Simulation summary

At the r2SCAN level, monoclinic MoSi4Ti in P2/c, no. 13 shows a formation energy of -0.4 eV/atom.

At the PBE level, rhombohedral Fe2MnNi12Pt in R-3m, no. 166 shows a magnetic moment of 1.0 μB/atom.

According to PBEsol, monoclinic AlGa2Sb3 in Pm, no. 6 (-1% uniaxial strain along [001]) has an energy relative to the unstrained cell of 0.968 meV/atom and a uniaxial stress, positive in tension of -0.977 GPa.

At the PET-OMat-S (machine-learned potential) level, ZrTiInC in P-6m2 shows a formation energy of -0.7 eV/atom.

According to GLLB-SC, orthorhombic CdS2Te2Zn3 in Amm2, no. 38 (Ima2 order) has a computed band gap of 1.3 eV.

At the PBEsol level, antarcticite (CaCl2H12O6) shows a volume of 10 Å³/atom. As measured, it has a volume of 10.11 Å³/atom (diffraction).

According to PBE+D3(BJ), rhombohedral AuCu3O2 in R-3m, no. 166 has a hole mass (harmonic mean over directions) of 0.797 m_e.

According to PBEsol, a 2D sheet of Pb2SSe (on the lattice of Sn2SSe) (remark: doubtful: the k-points may have missed a band edge, or a crossing of bands) has an ionization potential of 4.2 eV.

At the r2SCAN level, rhombohedral Mg4Se3Te in R3m, no. 160 (-1% biaxial strain in the (0001) plane) shows an electron effective mass of 0.21 m_e.

According to PBE+D3(BJ), Al4AsPSe3 in P-6m2 has a density of states within about 0.2 eV of the Fermi level of 0.173 states/eV per atom.

According to SevenNet-0 (machine-learned potential), monoclinic As2Ga8P3Sb3 in Pm, no. 6 (-1.2% biaxial strain in the (100) plane) has an energy relative to the unstrained cell of 2.079 meV/atom and a mean in-plane stress, positive in tension of -1.146 GPa.

At the GW (G0W0@PBEsol) level, AlBN2 in P3m1 (-3% biaxial strain in the (0001) plane) shows a computed band gap of 5.1 eV.

At the PBE level, orthorhombic CoFeNiPt in Pmmm, no. 47 shows a formation energy of -0.2 eV/atom.

According to PBE, trigonal Ag2GeH8Zn in P3m1, no. 156 has a density of states within about 0.4 eV of the Fermi level of 0.110 states/eV per atom.

At the PBEsol level, orthorhombic AlB4Fe4In in Cmmm, no. 65 (remark: not the ground state) shows a formation energy of -0.3 eV/atom.

According to PBE, Ir (iridium) has a volume of 15 Å³/atom. Measurements on Ir (Fm-3m) find a volume of 14.15 Å³/atom (diffraction).

At the LDA level, NiAs-type AlAs in P63/mmc shows a volume of 18 Å³/atom. Measurements on AlAs (F-43m) find a volume of 22.67 Å³/atom (diffraction).

According to r2SCAN, hexagonal GaInSe3 in P6_3/mmc, no. 194 (on the lattice of InGaS3) has a mean distance to the nearest neighbour of 2.450 Å and a mean distance from the Se site to its first shell of neighbours of 2.538 Å.

At the PBE+U level, triclinic BiCoO5V in P-1, no. 2 shows a formation energy of -1.9 eV/atom.

At the PBE+D3(BJ) level, monoclinic MoSSe3W in Cm, no. 8 (-1.6% biaxial strain in the (100) plane) (remark: doubtful) shows an electron effective mass of 0.47 m_e.

At the LDA level, cubic BiHf2LiO6 in Fm-3m, no. 225 (remark: without LO-TO splitting) shows a highest zone-center phonon of 933 cm-1.

At the PBE level, CdZn3Te4 in Amm2 (+0.8% uniaxial strain along [001]) shows a volume of 31 Å³/atom.

According to revTPSS, trigonal GeSnV2 in P3m1, no. 156 has a computed band gap of 0.0 eV.

At the vdW-DF2 level, tetragonal Ba2NbO6Ru in P4/mmm, no. 123 (+1.5% biaxial strain in the (110) plane) shows a density of states within about 0.2 eV of the Fermi level of 0.293 states/eV per atom, a spin polarisation near the Fermi level of -41.70 %, a largest spin moment on one atom of 0.827 μB, an energy relative to the unstrained cell of 5.343 meV/atom and a mean in-plane stress, positive in tension of 3.787 GPa.